Computed values

Compound; Space group; Case; Theory; Remark; Result; measured
NaAcSbH; P-6m2, no. 187; -1% strain applied along the [0001] axis; DSH+SOC; -; theoretical lowest direct bandgap 1.126 eV; -
Ca4H6BrCl; C2/m, no. 12; +0.75% isotropic strain within the (010) plane; SevenNet-0 (machine-learned potential); -; "strain energy E_s 0.348 meV atom⁻¹; average in-plane normal stress (+ tensile, − compressive) 0.504 GPa"; -
L12 TiIr3; Pm-3m; -; MS-PBEl; -; volume per atom 14 Å³ per atom; volume 14.21 Å³/atom (diffraction)
K2NaLiSSe; Pmm2; -; HSE06; -; theoretical band-gap energy 3.5 eV; -
V4GaSn; P4/mmm, no. 123; -; PBEsol; without LO-TO splitting; ω_max(Γ) 341 1/cm; -
VSTe; P-6m2, no. 187; -; r2SCAN+D3(BJ); -; "average DOS within approximately ±0.2 eV of the Fermi level 0.346 states/eV per atom; DOS spin polarization near E_F -10.75 %; highest spin magnetic moment among all atomic sites 1.231 μ_B"; -
HfAgGa; Amm2, no. 38; -; PET-OMat-S (machine-learned potential); -; elastic Debye temperature θ_D 281.4 K; -
InAlGa2P4; Amm2; on the lattice of InAlGa2As4; PET-OMAD-S (machine-learned potential); without LO-TO splitting; ω_max(Γ) 345 1/cm; -
ordered Sn0.5Ge0.25Si0.25; Cm, no. 8; -; WC; -; formation enthalpy 0.2 eV atom⁻¹; -
CaCuO2; P4/mmm, no. 123; +1% strain applied along the [100] axis; r2SCAN; -; volume per atom 12 Å³ per atom; -
TaAs; I41md, no. 109; +1.5% shear, axes [001] and [110]; PBEsol; without LO-TO splitting; ω_max(Γ) 260 1/cm; unstrained TaAs (non-centrosymmetric body-centred tetragonal, I41md): highest zone-centre phonon 260.9 cm⁻¹ (single crystal, 300 K, polarized Raman scattering)
Mg2Zr2Cd; I4/mmm, no. 139; -; WC; without LO-TO splitting; ω_max(Γ) 263 1/cm; -